Computed values

We ran DFT (PBEsol) on Ga3AlSb4 in P-43m (at 4 GPa) and found that its volume is 26.9 Å³ per atom.

We ran PBEsol+U on LaMnBiO$_6$ in No. 149 (remark: not the ground state) and found that its volume is 13.9 Å³ per atom.

We ran HSE06 hybrid DFT on Rb$_2$TiCl$_4$Br$_2$ in No. 139 (+0.8% (001) biaxial strain) and found that its volume is 31.3 Å³ per atom.

When TiCoPtCu in No. 216 is calculated with HSE06 hybrid DFT, the volume is 13.0 Å³ per atom.

We ran DFT (PBEsol) on PtZnC4N4 in P42/mcm and found that its volume is 19.3 Å³ per atom.

We ran r2SCAN+SOC on ScAuAg in No. 107 (uniaxial [110] strain of +2%) and found that its volume is 18.5 Å³ per atom.

We ran optB88-vdW on fct CoPt (uniaxial [001] strain of -1%) and found that its volume is 13.4 Å³ per atom. When unstrained CoPt (P4/mmm) is measured, the volume is 13.34 Å³/atom (diffraction).

We ran HSE06 hybrid DFT on VCoSi in No. 186 and found that its volume is 11.9 Å³ per atom. In the lab, VCoSi (Pnma) shows a volume of 12.23 Å³/atom (293 K, diffraction).

When TaRuPtCu in Pmmm is calculated with r2SCAN+rVV10, the volume is 14.2 Å³ per atom.

We ran DFT (PBEsol) on Be2SSe in I-42d (at 15 GPa) and found that its volume is 13.6 Å³ per atom.

We ran HSE06 hybrid DFT on VCu2 in Immm and found that its volume is 12.1 Å³ per atom.

We ran SevenNet-l3i5 (machine-learned potential) on LaPtGe2As in I4mm (remark: doubtful: it relaxed to a cell whose proportions differ from the given one's by over 8%) and found that its volume is 21.4 Å³ per atom.

When RhNiCd2 in P4/mmm is calculated with DFT (PBEsol), the volume is 15.2 Å³ per atom.

When ordered Mg$_{0.5}$Zn$_{0.5}$Te in No. 160 is calculated with PET-OMat-S (machine-learned potential), the volume is 32.0 Å³ per atom.

We ran HSE06 hybrid DFT on AlAsO$_4$ in No. 152 (+1.5% (0001) biaxial strain) and found that its volume is 14.6 Å³ per atom. As measured, unstrained AlAsO4 (P3121) has a volume of 13.68 Å³/atom (diffraction).

When Ca$_4$NAsTe in No. 63 is calculated with r2SCAN meta-GGA, the volume is 24.6 Å³ per atom.

When RuNi$_3$Si$_2$ in No. 99 is calculated with MS2, the volume is 11.5 Å³ per atom.

When ThO2 in Fm-3m (at 3 GPa) is calculated with r2SCAN meta-GGA, the volume is 14.4 Å³ per atom. In experiments on ThO2 (Fm-3m) at ambient pressure, the volume is 14.57 Å³/atom (diffraction).

We ran DFT (PBEsol) on CaPbTe$_2$ in No. 123 and found that its volume is 32.5 Å³ per atom.

When CrN in No. 187 is calculated with WC, the volume is 7.9 Å³ per atom. Measurements on CrN (Fm-3m) find a volume of 8.92 Å³/atom (diffraction).

We ran DFT (PBEsol) on CaAuAs in P63mc and found that its volume is 21.7 Å³ per atom.

When Ta2GeSi3 in P4mm is calculated with r2SCAN+SOC, the volume is 14.9 Å³ per atom.

We ran PET-OMat-S+D3(BJ) (machine-learned potential) on BeMgSn$_2$Sb$_4$ in No. 121 and found that its volume is 30.7 Å³ per atom.

When LiTlZrF$_6$ in No. 149 (+1.5% (0001) biaxial strain) is calculated with BEEF-vdW, the volume is 18.8 Å³ per atom.

We ran MS0 on V$_5$Mo$_3$ in No. 65 and found that its volume is 14.1 Å³ per atom.

When ScGaO$_3$ in No. 167 is calculated with HISS, the volume is 10.1 Å³ per atom.

When Y$_3$N$_2$ in No. 166 is calculated with HSE06+D3(BJ), the volume is 17.6 Å³ per atom.

When Sc$_2$SnS$_4$ in No. 12 is calculated with r2SCAN+SOC, the volume is 23.5 Å³ per atom.

When Co$_3$NiFe$_4$ in No. 229 is calculated with MACE-MPA-0 (machine-learned potential), the volume is 11.7 Å³ per atom.

When MgCdS2 in P-4m2 is calculated with LAK, the volume is 24.6 Å³ per atom.

We ran PET-OMAD-S (machine-learned potential) on ordered Mg$_{0.25}$Cd$_{0.75}$Se in No. 215 and found that its volume is 27.6 Å³ per atom.

When cubic SrF2 in Fm-3m is calculated with SevenNet-l3i5 (machine-learned potential), the volume is 16.8 Å³ per atom. Experimentally, it has a volume of 16.26 Å³/atom (diffraction).